Computed values

| Formula | Space group | System | Functional | Remark | Result | experimental value |
|---|---|---|---|---|---|---|
| Au₃In₂Pd₂Sn₃ | #10 | - | PBEsol | - | volume per atom 21 Å³ per atom | - |
| NbS₂Se₂W | - | free-standing 2D crystal | revPBE | - | electronic DOS in a window of about ±0.2 eV centered on the Fermi energy 0.503 states/eV per atom | - |
| SnGe | I-4m2 | at 2 GPa | r2SCAN | - | calculated electronic band gap 0.0 eV | - |
| MoSi₄Ti₃ | #47 | - | LDA | - | volume per atom 14 Å³ per atom | - |
| ZrTaNbSi6 | P2 | - | r²SCAN+rVV10 | doubtful: it includes the strain energy of another functional's geometry | E_f -0.5 eV/atom | - |
| AuNiSn₈ | #21 | under biaxial strain of -1.2% in the (100) plane | SevenNet-l3i5 (machine-learned potential) | - | energy difference ΔE with respect to the unstrained lattice 1.080 meV/atom; average in-plane stress (tensile positive) -0.563 GPa | - |
| BaCPd₂Se | #99 | - | PET-MAD-S 1.6 (machine-learned potential) | - | volume per atom 20 Å³ per atom | - |
| ordered CuIn₀.₅Ga₀.₅Se₂ | #82 | +4.5% axial strain in the [001] direction | vdW-DF | - | volume per atom 27 Å³ per atom | - |
| BMo₂PW₂ | #4 | - | optB88-vdW | - | electronic DOS in a window of about ±0.4 eV centered on the Fermi energy 0.552 states/eV per atom | - |
| ordered SnSe₀.₇₅S₀.₂₅ | #221 | - | PBE | - | unit-cell edge length a 6.003 Å; calculated density 5.711 g/cm3; ⟨dNN⟩ 3.001 Å | - |
| Ga4AlP2As3 | R3m | -1% biaxial strain in the (0001) plane | LDA | - | directionally averaged hole effective mass (harmonic mean) 0.164 m0; energy difference ΔE with respect to the unstrained lattice 2.582 meV/atom; average in-plane stress (tensile positive) -1.897 GPa | - |
| C₄HfSi₃ | #156 | - | GFN1-xTB (tight binding) | doubtful | effective mass of electrons 5.06 m0 | - |
| HfTi2W3N6 | P3m1 | +1% biaxial strain in the (0001) plane | r2SCAN | - | volume per atom 10 Å³ per atom | - |
| ordered BaHf₀.₅Zr₀.₅O₃ | #225 | - | PBEsol | - | calculated direct gap Eg,dir 3.280 eV | - |
| O₈Si₃Ti | #5 | - | PBE | - | E_f -2.9 eV/atom | - |
| NaCl-type GaN | - | - | PBE | - | calculated electronic band gap 0.4 eV | GaN (2H, P63mc): band gap 3.4 eV |
| CoNiGeSi | Pmm2 | +0.8% uniaxial strain along [001] | PBE | doubtful: it relaxed to a cell whose proportions differ from the given one's by over 8% | volume per atom 12 Å³ per atom | - |
| Fe₃Mn₂ | #69 | - | PET-OMat-S (machine-learned potential) | - | volume per atom 11 Å³ per atom | - |
| CNaO₂ | #14 | - | WC | - | effective mass of electrons 3.01 m0 | - |
| InAl2As3 | P3m1 | - | PBE+D3 | - | volume per atom 25 Å³ per atom | - |
| CdZnSe2 | R3m | - | Stillinger-Weber (force field) | - | volume per atom 25 Å³ per atom | - |
| GeN₄Si₂ | #74 | ε_biax = -2.4% in the (001) plane, all other strains zero | PBE | - | average in-plane stress (tensile positive) -17.07 GPa | - |
| Sn2Ge5C | P3m1 | - | MACE-MPA-0 (machine-learned potential) | - | volume per atom 23 Å³ per atom | - |
| stishovite (O₂Si) | - | - | PET-OMat-S (machine-learned potential) | - | volume per atom 8 Å³ per atom | volume 7.75 Å³/atom (diffraction) |